Simulation summary

compound; space group; case; method; remark; volume [Å³ per atom]; observed
La₂Y₂Mg₂AlGa; P4mm, no. 99; superlattice period 1 + 1; PET-OMat-S (machine-learned potential); -; 27.2; -
La₂Rh₂Pd₂BiSbAs₂; P4mm, no. 99; superlattice period 1 + 1; MACE-MPA-0 (machine-learned potential); -; 21.5; -
Mo₂SiGe₃; Amm2, no. 38; -; r²SCAN-L; -; 14.8; -
La-Ni-Au compound La₂Ni₂Au; Cmmm, no. 65; -; r²SCAN; -; 21.4; -
Mg₂Ag₂AsP; P4mm, no. 99; superlattice period 3 + 3; HSE06; -; 18.4; -
zinc diarsenide; I4₁22, no. 98; -; OFR2; -; 20.9; ZnAs2 (P21/c): volume = 23.29 Å³/atom (diffraction)
Nb-Ti-Mo compound Nb₃Ti₂Mo₂; R-3m, no. 166; -; BEEF-vdW; -; 17.0; -
Ni5CuSb2; R-3m; -; PET-OMat-S (machine-learned potential); -; 13.1; -
In₂As₂TeSSe₄; P3m1, no. 156; superlattice period 2 + 2; r²SCAN+rVV10; -; 24.9; -
CrMnAsP; P2₁, no. 4; superlattice period 2 + 2; PBEsol; -; 12.7; -
MgZnC; P4/mmm; 2 + 2 superlattice; PBEsol; -; 12.2; -
TiCo₂AsP; P3m1, no. 156; superlattice period 3 + 3; PBEsol; -; 13.4; -
Ba2ZrTiO6; P4/mmm; 1 + 1 superlattice; r²SCAN; -; 13.9; -
Ti6CN2; P-31m; -; HSE06; doubtful; 12.4; -
Mo3WS4Se4; Pm; -; MACE-MPA-0+D3(BJ) (machine-learned potential); -; 19.1; -
rutile cobalt(II) fluoride; -; -; r²SCAN; -; 11.5; volume = 11.68 Å³/atom (diffraction)
gold gallium sulfide (AuGaS₂); I-42d, no. 122; -; r²SCAN; -; 21.1; -
Ca₂Mn₂SbAsH₂; P2₁/m, no. 11; superlattice period 2 + 2; SevenNet-l3i5 (machine-learned potential); not the ground state; 18.1; -
tantalum niobium nitride (TaNbN₂); Pmma, no. 51; superlattice period 1 + 1; r²SCAN; -; 10.6; -
Sr-La-Rh compound SrLaRh; Cmcm, no. 63; -; HSE06; -; 33.0; -
In-Sn-Cu compound InSnCu₂; P-6m2, no. 187; superlattice period 1 + 1; r²SCAN; -; 18.4; -
Co2C; Pnnm; -; PET-OMat-S (machine-learned potential); -; 9.1; volume = 9.38 Å³/atom (diffraction)
cesium thulium oxide (CsTmO₂); R-3m, no. 166; -; PBEsol+U; -; 17.6; -
SiGeO₄; I-4, no. 82; superlattice period 3 + 3; r²SCAN; -; 15.4; -
Ta-Nb-Al compound TaNbAl₆; P4/mmm, no. 123; superlattice period 1 + 1; PBEsol; -; 15.6; -
Sc-Cu-Al-Ga compound Sc₂Cu₄Al₃Ga₃; P6/mmm, no. 191; superlattice period 1 + 1; PET-OMAD-S (machine-learned potential); -; 15.3; -
Ti-Nb-Al compound TiNbAl₂; P4/mmm, no. 123; superlattice period 2 + 2; HSE06; -; 16.3; -
PtRhCo8; P4/m; 1 + 1 superlattice; PBEsol; -; 11.3; -
Pd-Sn-Pb compound Pd₆SnPb; R-3m, no. 166; superlattice period 2 + 2; r²SCAN; -; 16.5; -
Ir-Al compound IrAl₂; Fm-3m, no. 225; -; r²SCAN; -; 16.7; -
manganese iron tin silicide (Mn₂Fe₄SnSi); P4/nmm, no. 129; superlattice period 2 + 2; PET-OMat-S (machine-learned potential); -; 12.1; -
lithium samarium telluride (LiSmTe₂); R-3m, no. 166; -; PBEsol; -; 28.6; -